First-principles data

crystal & space group & case & method & remark & result & lab value \\
\hline
monoclinic Hf$_{2}$TiS$_{3}$Se$_{3}$ & No. 8 & freestanding sheet, 1-layer slab & HSEsol & - & theoretical E$_{g}$ (direct) 1.011 eV & - \\
monoclinic PdTaNbS$_{6}$ & No. 8 & freestanding sheet, 1-layer slab & PBE+D3(BJ) & - & average nearest-neighbour interatomic distance 2.404 Å; height difference Δz between the highest and lowest atoms 3.684 Å; lattice parameter a 3.242 Å; lattice parameter b 18.07 Å & - \\
2H-WS2 & P63/mmc & neutral O interstitial, under +2% of biaxial strain in the (0001) plane, 24-atom cell, W-rich & GGA-PBE & doubtful: it includes the strain energy of another functional's geometry & E$_{form}$ 0.42 eV & - \\
orthorhombic NaCoF$_{4}$ & No. 65 & O$_{F}$ defect (next to 1 Co), 25% O substitution & HSE & - & theoretical largest energy gap near the Fermi level 2.934 eV; theoretical ε(lowest unoccupied) − ε(highest occupied) 2.934 eV; total spin moment per cell 3 μB; highest spin moment of any atom 2.037 μB & - \\
rhombohedral lithium metaantimonate & No. 148 & (11$\bar{2}$0) surface plane, 5.2 Å thick layer & GGA-PBEsol & - & valence band maximum below the vacuum level 7.01 eV & - \\
SrSi2 & Fddd & - & r²SCAN & - & average volume per atom 22.8 A^3/atom & SrSi2 (P4332): volume = 23.26 Å³/atom (diffraction) \\
AuCu3-type lanthanum tristannide & - & - & GGA-PBEsol & doubtful: the average over energy may be far from the value at the Fermi level itself, and can even change the other way & N(E) within ~0.4 eV of E$_{F}$ 0.588 states/eV per atom & - \\
tetragonal KNa$_{3}$In$_{2}$Al$_{2}$ & No. 115 & - & GGA-PBEsol & - & average volume per atom 24.0 A^3/atom & - \\
half-Heusler LiMgBi & No. 216 & neutral V$_{Mg}$ defect, 24-atom supercell & GGA-PBEsol & doubtful & total spin moment per cell 0.218 μB; highest spin moment of any atom 0.016 μB & - \\
rutile ruthenia & - & F$_{O}$ defect, 1-in-16 replacement & r²SCAN & - & lattice parameter a 4.497 Å; c-axis lattice parameter 3.124 Å; avg. dopant–NN distance (3 neighbors) 2.090 Å; ΔV/V (per-atom volumes) 1.007 % & - \\
In2GaPAs2 & Imm2 & - & PET-OMat-S (machine-learned potential) & - & heat of formation -0.26 eV per atom & - \\
orthorhombic PtNiGeSi & No. 25 & (110) surface plane, 9.5 Å thick layer & GGA-PBE & doubtful: it includes the strain energy of another functional's geometry & γ$_{surf}$ 0.49 J m⁻² & - \\
monoclinic TaWGe$_{2}$Si$_{2}$ & No. 12 & (100) surface plane, 12.3 Å thick layer & PET-OMAD-S (machine-learned potential) & - & γ$_{surf}$ 1.78 J m⁻² & - \\
TaNbN & P4/nmm & - & GGA-PBEsol & - & lattice parameter a 3.120 Å; c-axis lattice parameter 7.907 Å; ρ 12.42 g cm⁻³; average nearest-neighbour interatomic distance 2.199 Å; minimum interatomic distance 2.196 Å & - \\
hexagonal Pd$_{3}$Ni$_{3}$GeSi$_{2}$ & No. 174 & - & WC & - & N(E) within ~0.4 eV of E$_{F}$ 0.254 states/eV per atom & - \\
trigonal HfZrTiN$_{3}$ & No. 156 & neutral V$_{Zr}$ defect, 24-atom supercell & r²SCAN & - & average nearest-neighbor outward relaxation at the defect site 0.062 Å; largest atomic shift in the host crystal 0.128 Å & - \\